Cs2Hg6S7 (P42nm): theory against experiment

Density. Calculations give 6.87 g/cm³ with r²SCAN+rVV10 and 6.66 g/cm³ with HSEsol. Experiment gives 6.94 g/cm³ (tetragonal) and 6.789 g/cm³ (215 K, X-ray density).

Lattice constant a. Calculations give 14.1 Å with rev-vdW-DF2, 14.25 Å with rVV10, 13.96 Å with DFT (PBEsol), 14.34 Å with DFT (PBE), 14.1 Å with MS2, 14.04 Å with r²SCAN+D3, 14.18 Å with PBE0, 14.14 Å with revTPSS, 14.5 Å with BEEF-vdW, 13.75 Å with DFT-LDA, 14.14 Å with r2SCAN meta-GGA, 14.08 Å with optB86b-vdW, 14.19 Å with HSE06 hybrid DFT and 13.99 Å with vdW-DF-cx. In the lab it is 13.958 Å (tetragonal).

Volume. Calculations give 28.22 Å³/atom with PBE0, 28.1 Å³/atom with revTPSS, 27.59 Å³/atom with PBE+D3, 25.82 Å³/atom with DFT-LDA, 28.3 Å³/atom with HSE06 hybrid DFT, 27.18 Å³/atom with vdW-DF-cx, 27.63 Å³/atom with r²SCAN+D4, 27.48 Å³/atom with revPBE+D3, 31.62 Å³/atom with vdW-DF2, 27.43 Å³/atom with r²SCAN+D3, 29.16 Å³/atom with DFT (PBE), 29.62 Å³/atom with LAK, 26.97 Å³/atom with DFT (PBEsol) and 28.07 Å³/atom with r2SCAN meta-GGA. In the lab it is 27.62 Å³/atom (215 K, diffraction).

Lattice constant c. Calculations give 4.097 Å with DFT-LDA, 4.149 Å with HSEsol, 4.368 Å with vdW-DF2, 4.211 Å with MS2, 4.21 Å with r2SCAN meta-GGA, 4.211 Å with PBE0, 4.177 Å with r²SCAN+D3, 4.174 Å with revPBE+D3, 4.235 Å with rVV10, 4.257 Å with DFT (PBE), 4.184 Å with PBE+D3, 4.214 Å with HSE06 hybrid DFT, 4.155 Å with DFT (PBEsol) and 4.194 Å with SCAN. In the lab it is 4.189 Å (tetragonal, 215 K) and 4.159 Å (tetragonal).

Band gap. Calculations give 0.97 eV with r²SCAN+rVV10, 0.61 eV with DFT-LDA, 0.60 eV with DFT (PBE), 1.47 eV with TASK, on the r²SCAN+rVV10 structure, 6.15 eV with LC-ωPBE, on the r²SCAN+rVV10 structure, 1.73 eV with G0W0@r²SCAN, on the r²SCAN+rVV10 structure, 0.62 eV with DFT (PBEsol), 2.05 eV with PBE0, 2.16 eV with PBE0, on the r²SCAN+rVV10 structure, 0.68 eV with vdW-DF-cx, 0.58 eV with RPBE, 1.43 eV with HSE06 hybrid DFT, 0.98 eV with r²SCAN with spin-orbit coupling, on the r²SCAN+rVV10 structure and 1.24 eV with LAK, on the r²SCAN+rVV10 structure. In the lab it is 1.65 eV and 1.63 eV (single crystal, direct, undoped).